F in I4/m / PET-OMat-S+D3(BJ) (machine-learned potential) / mean atomic volume: 17.0 Å³ per atom
tetragonal CoNi2Pt in P4/mmm / optB88-vdW / mean atomic volume: 12.2 Å³ per atom
orthorhombic Cd2HgSSeTe2Zn in Pmm2 / r2SCAN+D3(BJ)+SOC / mean atomic volume: 28.7 Å³ per atom
orthorhombic SeSiZr3 in Cmcm, +1.6% biaxial strain parallel to (001) / vdW-DF3-opt1 / mean atomic volume: 20.7 Å³ per atom
hexagonal BaHgO2 in P63/mmc / r²SCAN / mean atomic volume: 23.8 Å³ per atom; vs measured: BaHgO2 (P6322): volume = 20.59 Å³/atom (diffraction)
trigonal BaSi2 in P-3m1, -1.2% uniaxial strain along [0001] / OFR2 / mean atomic volume: 24.7 Å³ per atom; vs measured: unstrained BaSi2 (P-3m1): volume = 25.20 Å³/atom (diffraction)
epsilon-Ti2N in P42/mnm / PET-MAD-S 1.6 (machine-learned potential) / mean atomic volume: 12.3 Å³ per atom; vs measured: volume = 12.37 Å³/atom (diffraction)
Ni3SnN in Pm-3m, -3% biaxial strain in the (111) plane / LAK / mean atomic volume: 12.0 Å³ per atom
In3NP2 in C222 / r²SCAN / mean atomic volume: 21.9 Å³ per atom
Nb2CSe2 in R-3m / rVV10 / mean atomic volume: 18.0 Å³ per atom
rhombohedral BiCaO3 in R3 / r2SCAN+D3(BJ)-ATM / mean atomic volume: 14.7 Å³ per atom
aluminum antimonide, +2% strain applied along the [110] axis / GGA-PBEsol / mean atomic volume: 29.4 Å³ per atom; vs measured: unstrained AlSb (F-43m): volume = 28.86 Å³/atom (diffraction)